First-principles data

triclinic AuSeBr (space group P-1) / HSE06+D3(BJ) / mean atomic volume 26.4 Å^3/atom; vs experiment: AuSeBr (Pnma): volume = 25.44 Å³/atom (diffraction)
trigonal CaLaPd<sub>2</sub>As<sub>2</sub> (space group P-3m1), uniaxial [11-20] strain of +3.6% / DFT (r2SCAN) / density of states N(E) averaged over approximately E<sub>F</sub> ± 0.2 eV 0.285 states/eV per atom / uniaxial stress σ (positive in tension) 3.780 GPa
tetragonal silicon disulfide, under uniaxial strain of +2.25% in the [110] direction, other dimensions fixed / DFT (r2SCAN) / ⟨d<sub>NN</sub>⟩ 2.139 Å / shortest Si nearest-neighbour distance 2.139 Å / maximum distance from Si to its first-shell neighbors 2.140 Å
tetragonal BeCu<sub>2</sub>SnSe<sub>4</sub> (space group I-42m), fixed BeCu<sub>2</sub>SnS<sub>4</sub> cell / PET-OMat-S (machine-learned potential) / lowest zone-centre optic mode frequency (negative when imaginary) -43.97 cm-1
monoclinic SrBiS<sub>2</sub>Cl (space group C2/m) / DD-RSH-CAM+SOC / calculated band gap E<sub>g</sub> 2.77 eV
tetragonal ZrZnAl<sub>2</sub> (space group P4/mmm) / PET-OMAD-S (machine-learned potential) / enthalpy of formation -0.48 eV per atom
TaAu5 (space group P4/mmm) / EAM (force field) (remark: doubtful: it relaxed to a cell whose proportions differ from the given one's by over 8%) / mean atomic volume 17.3 Å^3/atom
TaCr2Mn (space group F-43m) / DFT (r2SCAN) / lattice constant a 5.886 Å / theoretical density 11.07 g/cm3 / ⟨d<sub>NN</sub>⟩ 2.549 Å / shortest Cr nearest-neighbour distance 2.549 Å / maximum distance from Cr to its first-shell neighbors 2.549 Å